[HSE06] ZrGeO4 in I41/a, -0.5% biaxial strain in the (001) plane: theoretical Eg = 5.9 eV
[DD-r2SCANH] BiSbO4 (bismuth antimonate) in Cmmm: theoretical Eg = 2.4 eV
[LDA+SOC] NiTeO in P4/nmm: theoretical Eg = 0.0 eV
[evGW@r2SCAN] Ca3SiO in Imma: theoretical Eg = 1.0 eV; vs expt.: band gap = 0.87 eV (powder, diffuse reflectance)